{"formula": "cesium sodium lithium arsenide (CsNaLiAs)", "sg": "R3m", "xc": "PET-OMAD-S+D3(BJ) (machine-learned potential)", "lowest ω_opt(Γ) (< 0 if imaginary) [cm⁻¹]": 61.48}
{"formula": "intermetallic RhAl", "sg": "P42/mmc", "xc": "DFT (r2SCAN)", "D(E) averaged from about 0.2 eV below to about 0.2 eV above EF [states/eV per atom]": 0.576}
{"formula": "yttrium scandium indium oxide (Y2ScInO)", "sg": "P4/mmm", "xc": "MACE-MPA-0 (machine-learned potential)", "atomic volume [A^3/atom]": 21.0}
{"formula": "potassium barium molybdenum oxide (K2BaMo2O8)", "sg": "R-3m", "case": "-2% [1-100] uniaxial strain", "xc": "DFT (r2SCAN)", "energy relative to the unstrained structure [meV atom⁻¹]": 0.874, "tension-positive uniaxial stress [GPa]": -0.817}
{"formula": "1T-HfS2", "sg": "P-3m1", "case": "+1.5% biaxial strain in the (0001) plane, other dimensions held", "xc": "DFT (LDA)", "remark": "without LO-TO splitting", "top zone-centre optical mode [cm⁻¹]": 335, "lab value": "unstrained HfS2 (1T, P-3m1): highest zone-centre phonon = 337.4 cm⁻¹ (single crystal, 300 K, Raman scattering)"}
{"formula": "Sr2AlNbO6", "sg": "I4/m", "case": "+2.4% uniaxial strain along [110]", "xc": "hybrid DFT (HSE06)", "calculated minimum direct band gap [eV]": 4.461}
{"formula": "Cd8S2Te5Se", "sg": "P1", "xc": "DFT (PBEsol)", "electron band mass [m₀]": 0.07}
{"formula": "strontium hafnium vanadium oxide (SrHfV2O8)", "sg": "C2/m", "xc": "DFT (PBEsol)", "atomic volume [A^3/atom]": 15.2}
{"formula": "MgGeP2O8", "sg": "C2/m", "xc": "SevenNet-0 (machine-learned potential)", "polycrystalline shear modulus in the Voigt-Reuss-Hill approximation [GPa]": 62.31, "Young's modulus (Voigt–Reuss–Hill average) [GPa]": 149.9, "Poisson's ratio (Voigt–Reuss–Hill average)": 0.203, "polycrystalline longitudinal elastic wave velocity vl [km/s]": 6.790, "S-wave velocity of the polycrystalline material [km/s]": 4.146, "elastic-constant Debye temperature TD [K]": 613.8}
{"formula": "calcium lead selenide (CaPbSe2)", "sg": "P4/mmm", "xc": "vdW-DF-cx", "formation enthalpy [eV per atom]": -1.42}
{"formula": "Ge6SiO8", "sg": "F-43m", "case": "lattice fixed to that of Sn6SiO8", "xc": "DFT (PBEsol)", "remark": "without LO-TO splitting", "top zone-centre optical mode [cm⁻¹]": 757}
{"formula": "marcasite FeS2", "sg": "Pnnm", "case": "+1.5% (001) biaxial strain", "xc": "hybrid DFT (HSE06)", "calculated minimum direct band gap [eV]": 3.003}
{"formula": "CoNi5", "sg": "P-6m2", "xc": "OFR2", "atomic volume [A^3/atom]": 10.4}
{"formula": "calcium strontium sulfide (CaSr3S4)", "sg": "P4/mmm", "case": "(100) plane strained biaxially by +3%, remaining dimensions unchanged", "xc": "DFT (PBEsol)", "lowest ω_opt(Γ) (< 0 if imaginary) [cm⁻¹]": 61.57, "average electronic part of the relative permittivity": 4.810, "directionally averaged long-wavelength refractive index": 2.193}
{"formula": "Sr2Zn2OSe2F2", "sg": "I4/mmm", "xc": "r²SCAN+D4", "atomic volume [A^3/atom]": 17.2}
{"formula": "intermetallic CaZn2Al2", "sg": "P4/mmm", "xc": "DFT (r2SCAN)", "ρ0λ along c [10⁻¹⁶ Ω m²]": 17.86}
{"formula": "actinium zinc vanadium nitride (AcZn2VN4)", "sg": "I-42m", "case": "-1% [001] uniaxial strain", "xc": "DFT (PBEsol)", "energy relative to the unstrained structure [meV atom⁻¹]": 0.352, "tension-positive uniaxial stress [GPa]": -0.880}
{"formula": "intermetallic MnPdNi2", "sg": "P4/mmm", "xc": "hybrid DFT (HSE06)", "remark": "doubtful: it relaxed to a cell whose proportions differ from the given one's by over 8%", "calculated VBM–CBM gap [eV]": 0.00}
{"formula": "intermetallic NiIn2", "sg": "Fm-3m", "case": "+2% (001) biaxial strain", "xc": "LDA (VWN)", "calculated VBM–CBM gap [eV]": 0.00}
{"formula": "La4Te3SeS3", "sg": "C2", "xc": "DFT (PBEsol)", "lowest ω_opt(Γ) (< 0 if imaginary) [cm⁻¹]": -26.88, "average electronic part of the relative permittivity": 7.859, "directionally averaged long-wavelength refractive index": 2.804}
{"formula": "RbInO2", "sg": "R-3m", "case": "+1.5% uniaxial strain along [0001]", "xc": "DFT (r2SCAN)", "energy relative to the unstrained structure [meV atom⁻¹]": 1.586, "tension-positive uniaxial stress [GPa]": 2.387}
{"formula": "sodium silver oxide (NaAgO2)", "sg": "C2/m", "xc": "DFT (PBEsol)", "lowest ω_opt(Γ) (< 0 if imaginary) [cm⁻¹]": 134.5, "κl,avg (300 K) [W/(m K)]": 14.60, "isotopically pure lattice thermal conductivity κ_pure at room temperature, averaged over x, y and z [W/(m K)]": 14.68}
{"formula": "intermetallic Ni2AgGa2", "sg": "P-3m1", "xc": "hybrid DFT (HSE06)", "calculated VBM–CBM gap [eV]": 0.00}
{"formula": "CsRbCaBr4", "sg": "I4mm", "xc": "PET-MAD-S 1.6 (machine-learned potential)", "atomic volume [A^3/atom]": 40.4}